DFT results

Measurements on NaF (Fm-3m) find a volume of 12.49 Å³/atom (341 K, diffraction). When rock-salt NaF in Fm-3m is calculated with PBE+D4, the volume is 13.0 Å³ per atom. When Pt₄GeSi₃ in R3m, rhombohedral is calculated with MACE-MPA-0 (machine-learned potential), the volume is 15.3 Å³ per atom. When PbGe₇ (lead germanide) in P3m1, trigonal (under uniaxial strain of +1% in the [0001] direction) is calculated with PBE, the volume is 26.2 Å³ per atom. We ran PBE on the Ni-Cu-Al compound NiCuAl₂ in P4/mmm, tetragonal ((100) plane strained biaxially by -0.5%) and found that its volume is 12.6 Å³ per atom. When HfZrO₄ (hafnium zirconium oxide) in Pmmn, orthorhombic (under uniaxial strain of +3% in the [010] direction) is calculated with BLYP, the volume is 11.9 Å³ per atom. We ran rVV10 on hexagonal GeSb₄Te₇ ((0001) plane strained biaxially by +1%) and found that its volume is 33.4 Å³ per atom. When HfZrSi₂O₈ in I4̄m2, tetragonal is calculated with PBE, the volume is 11.1 Å³ per atom. Experiment gives unstrained HfO2 (P21/c) a volume of 11.53 Å³/atom (diffraction). When HfO₂ (hafnium oxide) in Pca2₁, orthorhombic (under uniaxial strain of +1.6% in the [100] direction) is calculated with PBEsol, the volume is 11.1 Å³ per atom.